Ti₂Ni₂Sn (space group P4/mbm) | r²SCAN | B0: 157 GPa
Au₃Sn₂Te₂ (space group C2/m) | r²SCAN+rVV10 | B0: 52 GPa
Ti₃VPt₁₂ (space group P4/mmm) | r²SCAN | B0: 254 GPa
HfMnIr2 (space group P4/mmm) | r²SCAN | B0: 220 GPa
Y2Au4GaAl3 (space group P-4m2) | r²SCAN | B0: 112 GPa
CoIrGa₂ (space group Fm3̄m) | r²SCAN | B0: 200 GPa
MgZn₂N₂ (space group P3̄m1) | r²SCAN | B0: 144 GPa
VPt₁₂Zn₃ (space group P4/mmm) | r²SCAN | B0: 241 GPa
Y₃AgO₆ (space group P1̄) | r²SCAN | B0: 149 GPa
Ca2MgGa3Al4 (space group P-4m2) | r²SCAN | B0: 59 GPa
SmGa₂ (space group P6/mmm) | r²SCAN | B0: 80 GPa
Y₃Al₃Si (space group Imm2) | r²SCAN | B0: 73 GPa
spinel MgCr₂O₄ | r²SCAN+U | B0: 187 GPa [experiment: bulk modulus = 189 GPa (spinel)]
TaRhIrPd (space group Pmmm) | r²SCAN | B0: 286 GPa
NH₄VO₂(SO₄)·3H₂O (space group P2₁) | r²SCAN+rVV10 | B0: 38 GPa
Sr₄SbNTe (space group Cmcm) | r²SCAN+rVV10 | B0: 44 GPa
Ca2Rh4AuSb3 (space group P-4m2) | r²SCAN | B0: 112 GPa
ordered Hf₀.₅Ti₀.₅O₂ (space group P1̄) | r²SCAN | B0: 183 GPa [experiment: Hf0.5Ti0.5O2 (columbite-type (alpha-PbO2), disordered cations, Pbcn): bulk modulus = 147 GPa (ceramic, 300 K, high-pressure x-ray diffraction)]
pyroxene NaGe₂VO₆ | r²SCAN+U | B0: 98 GPa
Ni9InGa2 (space group P4/mmm) | r²SCAN | B0: 192 GPa
LiNbO3-type FeScO₃ | r²SCAN+U | B0: 195 GPa
Eu₅(BO₃)₃Cl (space group C222₁) | r²SCAN | B0: 83 GPa
Sr₂Pd₃Cu (space group R3̄m) | r²SCAN | B0: 84 GPa
CsCl-type CsBr | r²SCAN+rVV10 | B0: 18 GPa [experiment: bulk modulus = 15.6 GPa (adiabatic)]